Simulation summary

Within DFT-PBEsol, the lithium copper chloride Li₂CuCl₃ (P3̄m1) is found to have a calculated Eg of 2.31 eV.
Ga2AlN3 (Imm2) (-1% uniaxial strain along [010]) was studied in DFT-PBEsol, where its calculated Eg equals 2.42 eV. As measured, Ga2AlN3 (alloy, P63mc) has a band gap of 4.09 eV (film, photoluminescence peak).
Within DFT (r2SCAN), SrLaCu₁₀ intermetallic (P6/mmm) is found to have a calculated Eg of 0.00 eV.
Cd2SnMgO4 (P4mm) was studied in LDA+U, where its calculated Eg equals 0.26 eV.
Within hybrid DFT (HSE06), NaCsSe (P4/nmm) is found to have a calculated Eg of 2.25 eV.
Ta₄NBr (P4mm) was studied in vdW-DF-cx, where its calculated Eg equals 0.00 eV.
Zr₅Nb₃ intermetallic (Pm) was studied in DFT-PBEsol, where its calculated Eg equals 0.00 eV.
Zn5HgSe5Te (P3m1) (on the lattice of Cd5HgSe5Te) was studied in DFT-PBEsol, where its calculated Eg equals 0.00 eV.
Within hybrid DFT (HSE06), a two-dimensional crystal of titanium sulfide TiS₂ (lattice parameters set to SnS₂ values) is found to have a calculated Eg of 1.50 eV.
the scandium indium aluminum nitride Sc₂In₂Al₃N₇ (Cm) (-1.5% biaxial strain parallel to (001)) was studied in DFT-PBEsol (remark: doubtful: the cells may differ in a second way, such as a distortion that only some of them made, so their differences needn't come from the stated change), where its calculated Eg equals 2.21 eV.
Within hybrid DFT (HSE06), HfPtS4 (P2/m) (+2.4% biaxial strain in the (100) plane) is found to have a calculated Eg of 1.28 eV.
Within DFT-PBE, BaPbO₂S (P4/mmm) (at a pressure of 4.5 GPa) is found to have a calculated Eg of 0.00 eV.